DFT results

| Compound | Space group | Case | Functional | Remark | Result | experiment |
|---|---|---|---|---|---|---|
| GaAl(001) surface | P4/nmm | - | the study of adsorption in HSE06 (starting from r²SCAN's structures) | - | E<sub>ads</sub>(Cl) from HSE06 -0.41 eV | - |
| Ta<sub>16</sub>Ru<sub>7</sub>(001) surface | I4/mmm | - | r2SCAN | on (001), next to Ru | kinetic barrier to dissociation of surface-bound H<sub>2</sub> with the r2SCAN meta-GGA 0.13 eV; r2SCAN transition-state energy for H<sub>2</sub> dissociation -0.57 eV; DFT-r2SCAN energy of side-by-side H<sub>2</sub> dissociation products -0.85 eV | - |
| CoPt<sub>2</sub>Al<sub>2</sub>(107) surface | I4/mmm | - | r2SCAN | - | workfunction 4.78 eV | - |
| SrRh | I4<sub>1</sub>/amd | - | r2SCAN | - | rigidity modulus 22 GPa; Young's modulus (Y) 58 GPa | - |
| Nb<sub>2</sub>Ni<sub>5</sub>Cu | P4/mmm | temperature: 1600 | PET-MAD | - | difference between the highest and lowest coefficients of linear thermal expansion along the lattice axes over 300–1600 K, from molecular dynamics with a universal machine-learning interatomic potential 16.9 ×10⁻⁶ K⁻¹ | - |
| CaPd<sub>2</sub>Ga(110) surface | Fm-3m | - | r2SCAN | - | workfunction 3.10 eV | - |
| NaPO<sub>3</sub> | I4<sub>1</sub>/a | - | r2SCAN | - | rigidity modulus 28 GPa; Young's modulus (Y) 69 GPa | - |
| Ba<sub>12</sub>TiO<sub>8</sub>(O<sub>2</sub>)<sub>6</sub> | P4/nmm | - | r2SCAN | - | bulk elastic modulus 82 GPa | - |
| Zr<sub>12</sub>Sn<sub>2</sub>TcSiO<sub>32</sub> | Fmm2 | - | r2SCAN | the magnetic order is undecided | max. atomic moment 1.70 μB; magnetization 0.07 T; magnetic energy difference ΔE = E<sub>other</sub> − E<sub>FM</sub> (lowest-energy other order) 0.0 meV per magnetic atom | - |
| orthorhombic GePt2Sm | Pnma | - | LDA | - | average volume per atom 17.9 Å^3/atom | - |
| PbMnF<sub>8</sub> | C2/m | - | r²SCAN+rVV10 | - | average volume per atom 12.8 Å^3/atom | - |
| Bi<sub>3</sub>Mo<sub>4</sub>O<sub>16</sub> | Cc | - | r2SCAN | - | energy above the convex hull of competing phases 41 meV atom⁻¹; density of states at the Fermi level 0.13 per eV per atom | - |
| BeTe | P6<sub>3</sub>mc | - | r²SCAN+rVV10 | - | volumetric mass density 5.04 g cm⁻³; energy above the convex hull of competing phases -457 meV atom⁻¹; E<sub>coh</sub> 3.64 eV/atom | BeTe (F-43m): cohesive energy 661 kJ/mol (heats of formation); BeTe (zincblende, F-43m): density 5.09 g/cm³ (calculated (X-ray) density) |
| NiIrGa<sub>2</sub>(110) surface | Fm-3m | nonmagnetic calculation | r²SCAN+rVV10 | - | γ<sub>surf</sub> 1.30 J/m^2 | - |
| CsIr4Ga3 | P4/mmm | - | r²SCAN+rVV10 | - | average volume per atom 21.4 Å^3/atom | - |
| Be<sub>7</sub>AlAsTe<sub>7</sub> | Pmm2 | - | r²SCAN+rVV10 | - | E<sub>form</sub> -0.47 eV/atom | - |
| RbTmZrSe<sub>4</sub> | P-1 | - | r²SCAN+rVV10 | 4f moments left out | net spin moment 0.00 μB per atom | - |
| ordered inverse spinel MgIn<sub>2</sub>O<sub>4</sub>(110) surface | P4<sub>1</sub>22 | - | r2SCAN | - | ionization potential 6.13 eV | - |
| WSeS | R3m | - | vdW-DF3-opt2 | - | net spin moment 0.00 μB per atom | - |
| PtGe | P6<sub>3</sub>/mmc | - | r2SCAN | - | bulk elastic modulus 167 GPa | - |
| Sc<sub>2</sub>Co<sub>3</sub>Ge(10-11) surface | P6<sub>3</sub>/mmc | - | r2SCAN | - | γ<sub>surf</sub> 1.95 J/m^2 | - |
| zinc-blende GaAs | - | - | HSE06 | - | theoretical VBM–CBM gap 1.34 eV | band gap 1.42 eV (zincblende, 300 K, spectroscopic ellipsometry) |
| B6PoO12 | R-3 | - | r²SCAN+rVV10 | - | E<sub>form</sub> -2.09 eV/atom | - |
| Li<sub>5</sub>Zn<sub>2</sub>N<sub>3</sub> | R-3m | - | r2SCAN | - | volumetric mass density 3.47 g cm⁻³; energy above the convex hull of competing phases 19 meV atom⁻¹; E<sub>coh</sub> 2.95 eV/atom | - |